ZnSiN2 (space group P-6m2); rVV10; volume 12.3 Å³/atom
Hf2TaSe6, sheet; DFT (PBE); density of states within about 0.2 eV of the Fermi level 0.325 states/eV per atom
In4Ga2As3Sb3 (space group Amm2), at p = 6 GPa; revPBE; density of states within about 0.4 eV of the Fermi level 0.307 states/eV per atom
TlGaSSe (space group P3m1); PET-OMat-S (machine-learned potential) (remark: doubtful: it includes the strain energy of another functional's geometry); energy of formation -0.32 eV/atom
Co (space group Fm-3m); PW91; elastic constant C12 181.2 GPa; elastic constant C44 141.7 GPa; largest spin moment on one atom 1.648 μB; Poisson's ratio (Hill average) 0.304; longitudinal speed of sound in a polycrystal 6.257 km/s; transverse speed of sound in a polycrystal 3.320 km/s; vs lab value: C12 160 GPa (298 K), C44 92 GPa (298 K), Poisson's ratio 0.337 (β (fcc), 298 K); Co (P63/mmc): longitudinal speed of sound 5.827 km/s (298 K), transverse speed of sound 3.04 km/s; Co (cubic close-packed (fcc), nanocrystalline, Fm-3m): ordered moment 1.8 μB (film, 21.6 nm, for Co, 300 K, SQUID magnetometry)
ScGaAl2N4 (space group Pm); HSE06 hybrid DFT; calculated smallest direct gap 4.539 eV
Pd2Ge (space group Pnma); SCAN; density of states within about 0.4 eV of the Fermi level 0.223 states/eV per atom
ordered Si0.5Sn0.5 (space group R3m); DFT (PBEsol); volume 26.8 Å³/atom
Fe6Co6PtNi (space group P4mm); PET-OMat-S (machine-learned potential) (remark: without LO-TO splitting); top optical phonon 277 cm-1
ordered Mo0.5W0.5O3 (space group P4mm), under biaxial strain of -1.2% in the (110) plane; CHGNet 0.3.0 (machine-learned potential); volume 14.2 Å³/atom
MgO; DFT-LDA; calculated band gap 5.08 eV; vs lab value: band gap 7.8 eV (direct)
RuNb2N3 (space group I4/mmm); DFT (PBE); density 8.512 g/cm³; mean distance to the nearest neighbour 2.112 Å; lattice constant a 3.122 Å; lattice constant c 13.17 Å; mean distance from the Ru site to its 6 nearest neighbours 2.210 Å
SnGeAs2 (space group I-42d); r2SCAN meta-GGA (remark: doubtful: it relaxed to a cell whose proportions differ from the given one's by over 8%); density of states within about 0.2 eV of the Fermi level 0.269 states/eV per atom
ZrSiO4 (space group I4_1/amd); WC; hole mass (harmonic mean over directions) 2.268 m_e
CrO3 (space group Ama2), -3.6% biaxial strain in the (001) plane; PBE+D3(BJ); volume 13.9 Å³/atom; vs lab value: unstrained CrO3 (Ama2): volume 14.71 Å³/atom (diffraction)
MgSiO3 (space group Cm); SevenNet-l3i5+D3(BJ) (machine-learned potential) (remark: without LO-TO splitting); top optical phonon 942 cm-1; vs lab value: MgSiO3 (R-3): highest zone-centre phonon 802 cm⁻¹ (powder, 293 K, Raman spectroscopy)